Simulation summary

lanthanum copper oxyselenide (LaCuOSe) (space group P4/nmm), (001) biaxial strain, ε = -1.6%
functional: PBEsol
volume: 17.2 Å³ per atom
experimental value: unstrained LaCuOSe (P4/nmm): volume = 18.19 Å³/atom (diffraction)

SrH2 (space group Fm-3m)
functional: PBE
calculated smallest direct gap: 2.950 eV

CaAl2HfO6 (space group R32)
functional: PBEsol
hole mass (harmonic mean over directions): 0.904 m_e

ordered AlTe0.5Se0.5 (space group P-6m2), [11-20]–[0001] shear strain: +3%
functional: HSE06
remark: doubtful: it includes the strain energy of another functional's geometry
energy relative to the unstrained cell: 0.675 meV/atom

ordered Sn0.5Ge0.5O2 (space group P2/c), (001) biaxial strain, ε = -2%
functional: WC
energy relative to the unstrained cell: 9.417 meV/atom
mean in-plane stress, positive in tension: -7.288 GPa

Ge4N4OS (space group Cm)
functional: LDA
hole mass (harmonic mean over directions): 2.157 m_e

Au2MgInSn (space group P-6m2)
functional: MACE-MPA-0 (machine-learned potential)
energy of formation: -0.33 eV per atom

ScYN2 (space group C2/m)
functional: PET-OMAD-S (machine-learned potential)
shear modulus (Hill average): 132.0 GPa
Young's modulus (Hill average): 314.7 GPa

SnMoS4 (space group Imma)
functional: PBEsol
volume: 21.8 Å³ per atom

BaInP (space group I41md)
functional: PBE0
remark: doubtful: the step to a band edge, which was taken from another method's bands, may not hold here
calculated band gap: 0.82 eV

ZnTe (space group P63mc), at 4 GPa
functional: PBEsol
change in volume: -6.558 %

CoCuAl2 (space group P4/mmm), at a pressure of 2 GPa
functional: SevenNet-l3i5 (machine-learned potential)
remark: doubtful: it relaxed to a cell whose proportions differ from the given one's by over 8%
volume: 12.6 Å³ per atom

bismuth ferrite (BiFeO3) (space group R3c), (0001) biaxial strain, ε = +1.5%
functional: MACE-MPA-0 (machine-learned potential)
remark: not the ground state
volume: 13.4 Å³ per atom
experimental value: unstrained BiFeO3 (R3c): volume = 12.36 Å³/atom (296 K, diffraction)

Pb2SnTiO6 (space group Pmm2), +6.75% shear strain between [100] and [010]
functional: r²SCAN
mean electron mass: 0.79 electron masses

VS2 (space group P-3m1), on the lattice of SnS2
functional: HSEsol
calculated band gap: 0.00 eV

Sc2GaAl3N6 (space group Cm)
functional: MACE-MPA-0 (machine-learned potential)
bulk modulus: 212 GPa